| crystal | symmetry | case | method | remark | result | observed |
|---|---|---|---|---|---|---|
| VNbW2O10 | P4mm, tetragonal | neutral v_O (next to 1 Nb), 28 atoms per supercell, pure elements as reference | r2SCAN+D3(BJ) | doubtful: it includes the strain energy of another functional's geometry | formation energy 5.93 eV | - |
| Mn3Co | - | thin film exposing the (0001) face, roughly 8 Å in thickness, outermost Co sites occupied by Ru | GGA-PBEsol | - | computed band gap 0.00 eV | - |
| ScPdGa | P-6m2, hexagonal | (11-20) facet, d_slab = 10.9 Å | HSEsol | doubtful: it includes the strain energy of another functional's geometry | surface energy 1.78 J/m2 | - |
| Sn3Ge2C3 | R3m, rhombohedral | - | MACE-MPA-0 (machine-learned potential) | - | formation energy 0.65 eV/atom | - |
| ordered Sn0.75Ge0.25Te | Amm2, orthorhombic | - | HSE | doubtful: it includes the strain energy of another functional's geometry | formation energy -0.14 eV/atom | - |
| SrCaNF | R3m, rhombohedral | (11-20) facet, d_slab = 9.0 Å | PET-MAD-S 1.6 (machine-learned potential) | - | surface energy 1.15 J/m2 | - |
| Mn2Rh6B | Fm-3m, cubic | neutral B_i, 36 atoms per supercell, pure elements as reference | r²SCAN | - | formation energy -0.33 eV | - |
| Ba3Ti2PbO9 | Amm2, orthorhombic | neutral O_i, 30 atoms per supercell, pure elements as reference | r2SCAN+rVV10 | - | formation energy 2.94 eV | - |
| α-lead(II) oxide | P4/nmm, tetragonal | Ag_Pb, 25% Ag doping | HSE06+D3(BJ) | - | computed widest gap near the Fermi level 0.912 eV; computed gap between filled and empty levels 0.000 eV | undoped PbO (tetragonal alpha-PbO (litharge), P4/nmm): band gap = 1.8 eV (single crystal, reflectivity) |
| Ru4Ir | R-3m, rhombohedral | (10-11) facet, d_slab = 9.2 Å | BEEF-vdW | - | work function 4.81 eV | - |
| CmPt2 | Fd-3m, cubic | neutral Cm_Pt, 24-atom simulation cell | v2-sregTM | - | density of states within about 0.4 eV of the Fermi level 0.582 states/eV per atom; spin polarisation near the Fermi level 0.24 %; net spin moment of the cell 63.79 μB; largest spin moment on one atom 6.712 μB | - |
| Ra2LaOsO6 | Fm-3m, cubic | neutral Cu_i, 30-atom simulation cell | GGA-PBEsol | not the ground state | density of states within about 0.4 eV of the Fermi level 0.258 states/eV per atom; spin polarisation near the Fermi level -17.98 %; net spin moment of the cell 7.975 μB; largest spin moment on one atom 1.389 μB | - |
| Mg14ZnSi | P-6m2, hexagonal | neutral V_Mg (next to 10 Mg, 1 Si and 1 Zn), 32-atom simulation cell | r2SCAN+rVV10 | - | density of states within about 0.4 eV of the Fermi level 0.374 states/eV per atom | - |
| Na4InBr5 | I4/m, tetragonal | (001) facet, d_slab = 12.2 Å | r2SCAN+rVV10 | - | computed smallest direct gap 3.681 eV | - |
| Au8Cu4Bi | C2/m | Cd substituting for Au (14-fold site), 1 in 16 | HSE | - | substitution energy -0.48 eV | - |
| Ir3Sn7 | Im-3m, cubic | - | r²SCAN | - | lattice constant a 9.430 Å | a = 9.36 Å (cubic, X-ray diffraction) |
| PtAuGa2 | P-3m1, trigonal | Ag_Au, substitution level 1/9 | r2SCAN+SOC | - | density of states within about 0.4 eV of the Fermi level 0.345 states/eV per atom | - |
| MoSi | P4/nmm, tetragonal | neutral H_i, 32-atom simulation cell | HSE | - | density of states within about 0.4 eV of the Fermi level 0.281 states/eV per atom | - |
| ordered MoS0.5Te1.5 | Pmn2_1, orthorhombic | 2D slab, 2-layer-thick film | r2SCAN+rVV10 | - | cleavage energy 0.38 J/m2 | - |
| La2ZnVO6 | R-3 | Cu substituting for Zn, 1 in 4 | r²SCAN | - | lattice constant a 5.600 Å; lattice constant c 13.30 Å; mean distance from the doped site to its 6 nearest neighbours 2.108 Å; change in volume per atom 0.088 % | - |
| WCo3Al2 | P4/mmm | (110) surface, 3.9 Å film | EAM (force field) | - | surface energy 1.81 J/m2 | - |
| TiAl2Br8 | C2/c, monoclinic | Si_Al, substitution level 1/8 | rVV10 | doubtful | computed widest gap near the Fermi level 1.001 eV | - |
| ZrTi4NbN6 | P3m1 | neutral Zr-on-Nb antisite, 48-atom cell | r²SCAN | doubtful: the cells may differ in a second way, such as a distortion that only some of them made, so their differences needn't come from the stated change | density of states within about 0.4 eV of the Fermi level 0.391 states/eV per atom | - |
| zinc-blende AlAs | F-43m | neutral O interstitial, 32-atom cell, Al-rich | GGA-PBEsol | - | formation energy -1.66 eV | - |
| ordered Hf0.5Ti0.5NbO4 | Cmm2, orthorhombic | (100) facet, d_slab = 10.1 Å | DFT-LDA | doubtful: the cells may differ in a second way, such as a distortion that only some of them made, so their differences needn't come from the stated change | magnetic moment 0.06 μB/atom | - |
| ordered AgGaS1.5Te0.5 | C2, monoclinic | - | r²SCAN | - | lattice constant a 12.12 Å; lattice constant b 5.799 Å; lattice constant c 6.047 Å | - |
| Cd8S5SeTe2 | Pmm2 | Cu substituting for Cd (site 1 of 6), 1 in 16 | HSE | - | computed widest gap near the Fermi level 1.125 eV; computed gap between filled and empty levels 0.000 eV | - |
| In3AsS3 | Cm, monoclinic | (010) facet, d_slab = 6.1 Å | GGA-PBEsol | - | ionization potential 5.49 eV | - |
| Sc3RuAg2 | P4/mmm | - | HSE | - | density of states within about 0.4 eV of the Fermi level 0.491 states/eV per atom | - |
| AgHS | Aem2, orthorhombic | 2D slab, 2-layer-thick film | HISS | - | electron effective mass 0.43 m_e | - |
| ZrCoNiZn | F-43m, cubic | - | GGA-PBEsol | - | density of states within about 0.4 eV of the Fermi level 0.742 states/eV per atom | - |
| TiMnRhGe | F-43m, cubic | (110) facet, d_slab = 10.5 Å | BEEF-vdW | - | largest spin moment on one atom 2.835 μB | - |